Computed values

Heusler AlRu₂Nb, -1.6% [001] uniaxial strain by GGA-PBEsol -> density of states within about 0.2 eV of the Fermi level 0.083 states/eV per atom, energy relative to the unstrained cell 4.048 meV/atom, uniaxial stress, positive in tension -5.713 GPa
Rb2AuCl [Cmcm], -1.2% uniaxial strain along [010] by GGA-PBEsol -> lowest optical phonon at the zone centre (negative if imaginary) 23.19 cm⁻¹
Cd₂ZnBeSeTe₃ [Amm2] by MACE-MPA-0+D3(BJ) (machine-learned potential) -> bulk modulus 52 GPa
Al₅CuTi [P4/mmm] by GGA-PBEsol -> phonon-limited resistivity at 300 K 23.2 μΩ cm
ZnLiSBr [P3m1] by v2-sregTM -> mean electron effective mass 0.23 m_e
half-Heusler PtTiGe by M11 -> theoretical smallest direct gap 7.234 eV
NbZr₂C₂ [C2/c] by r²SCAN -> formation energy -0.84 eV/atom
AuKS₃ [C2/c] by HSEsol -> volume 26.5 Å³/atom
K2BaPtO4 [I-4m2] by GGA-PBEsol -> theoretical band gap 0.00 eV
NbTiCN [P2₁/m] by WC -> density of states within about 0.2 eV of the Fermi level 0.332 states/eV per atom
Hg5ZnSe2Te4 [P3m1] by PET-OMAD-S (machine-learned potential) -> shear modulus (Hill average) 13.14 GPa, Young's modulus (Hill average) 35.89 GPa, elastic constant C11 66.52 GPa, elastic constant C12 34.78 GPa, elastic constant C13 30.89 GPa, elastic constant C33 74.05 GPa
Ga₄PAs₂Sb [I4̄] by SevenNet-0 (machine-learned potential) -> formation energy -0.29 eV/atom
LaAuSb2 [P4/nmm], on the lattice of LaCoSb2 by r²SCAN -> lowest optical phonon at the zone centre (negative if imaginary) 39.92 cm⁻¹
BaCaScNbO6 [F-43m] by r²SCAN (remark: doubtful: the cell and its end members may not have kept one structure) -> energy of mixing from Ba2ScNbO6 and Ca2ScNbO6 in the Fm-3m structure 11.93 meV/atom
Ti3Ag [Pm-3n], -1% biaxial strain in the (001) plane by HSE06 -> lowest optical phonon at the zone centre (negative if imaginary) 125.6 cm⁻¹
In₃AlCu₂Y₆ [I4mm] by PET-MAD-S 1.6 (machine-learned potential) -> volume 24.2 Å³/atom
CdNaAgSiS₄ [I4̄] by HSE06 -> lowest optical phonon at the zone centre (negative if imaginary) 46.62 cm⁻¹
AuCaO₂ [C2/m] by rVV10 -> formation energy -1.76 eV/atom
TiYGe [P4/nmm] by r²SCAN -> density 5.519 g/cm³, mean distance to the nearest neighbour 2.824 Å, lattice constant a 4.058 Å, lattice constant c 7.654 Å, mean distance from the Ti site to its 8 nearest neighbours 2.810 Å; vs observed: a = 4.049, c = 7.63 Å (diffraction)
WTa₃ [Cmcm], same cell size and shape as V₃W by r²SCAN -> phonon-limited resistivity at 300 K 5.9 μΩ cm
V3W5 [P4/mmm] by r²SCAN -> density 15.03 g/cm³, mean distance to the nearest neighbour 2.671 Å, lattice constant a 3.096 Å, lattice constant c 12.35 Å, mean distance from the V site to its 8 nearest neighbours 2.671 Å
InAg₂Au [I4̄m2] by r²SCAN (remark: without LO-TO splitting) -> highest zone-center phonon frequency 145 cm-1
FeTlS₂ [C2/m] by HSE06 (remark: not the ground state; doubtful: it relaxed to a cell whose proportions differ from the given one's by over 8%) -> theoretical band gap 0.00 eV
Mo₂ZrS₈ [P3̄m1] by HSE06+D3(BJ) -> theoretical band gap 1.04 eV
Zr₆CB₅ [P4/mmm] by SevenNet-l3i5 (machine-learned potential) -> elastic constant C44 58.24 GPa, Poisson's ratio (Hill average) 0.268, longitudinal speed of sound in a polycrystal 7.292 km/s, transverse speed of sound in a polycrystal 4.105 km/s, elastic Debye temperature 557.5 K
BiSbSTe₂ [Cm], +1% [010] uniaxial strain by rVV10 -> volume 32.1 Å³/atom
ZnSrTeO₅ [C2/c] by GGA-PBEsol -> formation energy -1.78 eV/atom
Mo₃V [Fm3̄m] by PET-OMat-S (machine-learned potential) (remark: without LO-TO splitting) -> highest zone-center phonon frequency 260 cm-1
Pb₄Se₂STe [Cm], +2% [001] uniaxial strain by r²SCAN -> volume 30.4 Å³/atom
AlAgS₂ [P4̄m2] by GGA-PBEsol -> theoretical band gap 1.43 eV; vs observed: AlAgS2 (I-42d): band gap = 3.13 eV (single crystal, room-temperature gap)
Ga₃Ir₂Ti₃ [P6̄2m] by r²SCAN -> density of states within about 0.2 eV of the Fermi level 0.321 states/eV per atom
Cu₃RhHf₂ [P4mm] by r2SCAN+rVV10 (remark: doubtful: it includes the strain energy of another functional's geometry) -> formation energy -0.37 eV/atom